r2SCAN+rVV10 predicts that GeSb₄Se₄ [P3̄m1, No. 164] has a volume of 27.6 Å³/atom.

r2SCAN+rVV10 predicts that CuTaWO₇ [C2/m, No. 12] has a volume of 14.2 Å³/atom.

r2SCAN+rVV10 gives Mo₃S₄ [R3̄, No. 148] a volume of 19.0 Å³/atom. Experimentally, it has a volume of 18.99 Å³/atom (diffraction).

r2SCAN gives scheelite ThGeO₄ a volume of 12.8 Å³/atom. Experimentally, ThGeO4 (I41/amd) has a volume of 14.24 Å³/atom (diffraction).